{"compound": "SrP", "space_group": "P-6m2", "lab value": "SrP (P-62m): volume = 28.14 Å³/atom (diffraction)", "method": "PBEsol", "V/N [Å³/atom]": 27.7}